Compound, Space group, Case, Functional, Volume [Å³/atom], experimental value
PtSn4, Ccce, -, HSE12s, 23.5, volume = 23.39 Å³/atom (diffraction)
orthorhombic HfNiGe, No. 62, -, r2SCAN meta-GGA, 15.1, -
Ge2SnS3, P-3m1, -, BEEF-vdW, 22.4, -
orthorhombic HfZrMoTiO8, No. 16, +1.6% uniaxial strain parallel to [010], r²SCAN+D3(BJ), 10.6, -